Simulation summary

crystal  symmetry  system  measured  functional  remark  result
W2MoSi6  C222, #21  under biaxial strain of -3% in the (010) plane  -  PBEsol  without LO-TO splitting  highest zone-center phonon frequency 470 cm⁻¹
MnPS3  C2/m, #12  -  band gap = 2.94 eV (layered MPS3 structure, 5 K, optical)  PBE  -  calculated band gap 1.08 eV